First-principles data

We ran PBE on ordered Pd2Ge0.5Si0.5 in P-6 and found that its lattice constant a is 6.662 Å and its lattice constant c is 6.981 Å.

We ran PBEsol on W2C in Pbcn and found that its lattice constant a is 4.720 Å, its lattice constant b is 6.042 Å, its lattice constant c is 5.190 Å, its density is 17.04 g/cm³, its mean distance to the nearest neighbour is 2.101 Å and its shortest distance between two atoms is 2.101 Å. In experiments on it, a = 4.719, b = 6.017, c = 5.181 Å (single crystal, single-crystal X-ray diffraction, on the paper's own axes). In experiments on W2C (hexagonal), the density is 17.3 g/cm³ (theoretical density, approximate).